DFT results

Compound; Symmetry; System; Method; Remark; Result; experiment
inverse spinel MgGa2O4; Imma; uniaxially strained by -2.4% along [010], zero transverse strain; HSE06@PBE; -; calculated E_gap 4.69 eV; -
TaMo3N4; P-3m1; -; DFT (LDA); -; average volume per atom 9.9 Å³/atom; -
LiAgSnSb2; P-4m2; -; WC; -; bulk modulus B_0 48 GPa; -
ordered Hf0.5Zr0.5O2; R-3m; -; DFT-PBEsol; -; calculated E_gap 3.43 eV; -
arsenolite (As2O3); Fd-3m; -; HSE06@PBE; -; calculated E_gap 5.36 eV; band gap 4.0 eV (senarmontite type)
B4NPAs2; R3m; -; PET-MAD-S 1.6 (machine-learned potential); without LO-TO splitting; highest phonon wavenumber at q = 0 (without LO–TO splitting) 1002 1/cm; -
In2Al5As7; I-4m2; (110) in-plane biaxial strain of +1.5%; DFT-PBEsol; -; strain perpendicular to the (110) plane -1.575 %; -
BaFe2ZrO6; P4/mmm; -; PET-OMat-S (machine-learned potential); -; bulk modulus B_0 147 GPa; -
LaTi3Si4; Pm; (010) in-plane biaxial strain of -1.2%; MACE-MPA-0 (machine-learned potential); -; "energy relative to the unstrained structure 3.130 meV atom⁻¹; average in-plane stress (tensile positive) -2.409 GPa"; -
ScGdO3; P3m1; -; MACE-MPA-0 (machine-learned potential); -; ΔE_f -3.55 eV/atom; -
BiAsSe2Te; -; 2D slab; DFT-r2SCAN; doubtful; electron affinity (EA) 4.95 eV; -
WMo2S6; P3m1; -; PBE0@PBE; -; calculated smallest valence-to-conduction band gap at the same k-point 2.811 eV; -
CSi5N8; I-4; uniaxially strained by -1.5% along [001], zero transverse strain; HSE06@PBE; -; calculated smallest valence-to-conduction band gap at the same k-point 4.080 eV; -
Cu; Fm-3m; -; rev-vdW-DF2; doubtful; bulk modulus B_0 161 GPa; bulk modulus 137 GPa (fcc, 298 K)
AlGaO3; R-3; -; DFT (LDA); -; CBM effective mass 0.33 m_0; -
rhombohedral perovskite BiAlO3; -; -; DFT-PBEsol; -; "lattice parameter along the a axis 5.374 angstrom; unit-cell edge length c 13.30 angstrom; ρ_calc 8.507 g cm⁻³; mean NN distance 1.974 angstrom; shortest O–neighbor distance in the first coordination shell 1.886 angstrom"; a = 5.375, c = 13.391 Å (powder), density 8.201 g/cm³ (perovskite, from unit-cell volume)